Bi4PO4I in C2/m, #12 by PBEsol => lattice constant a 12.70 Å, lattice constant b 3.857 Å, lattice constant c 8.152 Å, density 9.121 g/cm³, mean distance to the nearest neighbour 2.414 Å, β of the conventional cell 105.3 °
CdNiS2 in Fd-3m, #227 by PET-OMat-S (machine-learned potential) (remark: without LO-TO splitting) => top optical phonon 271 cm-1
Ba4Bi3 in I-43d, #220, in the unit cell of Sr4Bi3 by LDA => mean distance to the nearest neighbour 3.364 Å, mean distance from the Ba site to its 9 nearest neighbours 3.537 Å
wurtzite InN in P63mc by MACE-MPA-0+D3(BJ) (machine-learned potential) => volume 15.8 Å³/atom; vs experiment: volume = 15.39 Å³/atom (diffraction)
AgInAsCl in I212121, #24, -2% (001) biaxial strain by HSE06@PBE (remark: doubtful: the step to a band edge, which was taken from another method's bands, may not hold here) => calculated smallest direct gap 1.044 eV
VAl3O6 in R3, #146 by r2SCAN => largest spin moment on one atom 1.838 μB
CaZn3O4 in R3m by r2SCAN => mean electron mass 0.25 m_e
HAlO2 in Pnnm by revPBE (remark: doubtful: it includes the strain energy of another functional's geometry) => energy relative to the Pnma structure 48.19 meV/atom
tetragonal calcium titanium oxide in I4/mcm, #140, -3% axial strain in the [110] direction by PBEsol => hole mass (harmonic mean over directions) 0.651 m_e
Ca10As5ClBr4 in R-3m, #166 by PBE => energy of formation -1.63 eV/atom
zinc diselenide (ZnSe2) in P63/mmc, #194 by PBEsol (remark: doubtful: it includes the strain energy of another functional's geometry) => energy relative to the pyrite structure 286.3 meV/atom
NiAs-type platinum monobismuthide by optB88-vdW (remark: doubtful) => density of states within about 0.2 eV of the Fermi level 0.530 states/eV per atom
BaHg2As2 in I4/mmm, #139, -1.2% axial strain in the [110] direction by LAK => calculated band gap 0.00 eV
CuMnO2 in P-1 by mBJ => net moment 0.00 μB/atom
NbMoS4 in P-3m1, #164, -0.8% (0001) biaxial strain by r2SCAN+D3(BJ) => energy relative to the unstrained cell 2.215 meV/atom, mean in-plane stress, positive in tension -2.224 GPa
C15 SrAl2 by optB88-vdW => volume 23.8 Å³/atom
ZrGeSi2O8 in P2/m, #10, +1% (100) biaxial strain by r2SCAN => mean electron mass 0.71 m_e
CuAgCr2Ti2S8 in Imm2, #44, +3% axial strain in the [100] direction by PBEsol => largest spin moment on one atom 2.704 μB, energy relative to the unstrained cell 4.573 meV/atom, uniaxial stress, positive in tension 2.846 GPa
Mg3Cd4HgS8 in Pm, #6 by MACE-MPA-0 (machine-learned potential) => bulk modulus 51 GPa
InAl3N4 in P3m1, #156, at 5 gigapascals by PBEsol => change in volume -2.602 %
GeSi9 in R3m, #160, +0.8% axial strain in the [0001] direction by PET-OMAD-S (machine-learned potential) => energy relative to the unstrained cell 0.617 meV/atom, uniaxial stress, positive in tension 1.204 GPa
Fe2Co2Pd3Ni in P2/m, #10 by PBEsol => net moment 1.42 μB/atom
HfZrTi2O8 in C222, #21 by SCAN => calculated smallest direct gap 2.651 eV
InCuO in P-42m, #111 by PBEsol => volume 16.9 Å³/atom
Zn8S7Se in P3m1, #156 by LDA => mean electron mass 0.16 m_e
MnNiAl2 in P4/mmm, #123 by PBEsol => density of states within about 0.2 eV of the Fermi level 0.571 states/eV per atom, mean Fermi velocity 3.495 10⁵ m/s, spin polarisation near the Fermi level -42.49 %, largest spin moment on one atom 1.096 μB
wurtzite GaN in P63mc, -0.75% biaxial strain in the (0001) plane by r2SCAN+D3(BJ)-ATM => hole mass (harmonic mean over directions) 0.478 m_e, energy relative to the unstrained cell 1.838 meV/atom, mean in-plane stress, positive in tension -3.510 GPa; vs experiment: unstrained GaN (hexagonal, P63mc): hole mass = 0.6 m_e (298 K)
WMoN in Imma, #74 by PBEsol => longest distance from W to its first shell of neighbours 2.107 Å
HfZr2NbO8 in P-4m2, #115, +1.5% (110) biaxial strain by PBEsol => lattice constant a 3.579 Å, lattice constant c 10.37 Å, density 7.274 g/cm³, mean distance to the nearest neighbour 2.059 Å, shortest distance from Zr to its first shell of neighbours 2.068 Å, longest distance from Zr to its first shell of neighbours 2.070 Å
RuNbO4 in Cmmm by PBE (remark: doubtful: it includes the strain energy of another functional's geometry) => energy of formation -1.80 eV/atom
In3Al2As5 in Cm, #8, under biaxial strain of +3% in the (100) plane, other dimensions fixed by PBE => mean distance to the nearest neighbour 2.600 Å, shortest distance from As to its first shell of neighbours 2.529 Å, longest distance from As to its first shell of neighbours 2.753 Å
Ca2PH in P3m1, #156 by vdW-DF-cx => energy of formation -0.91 eV/atom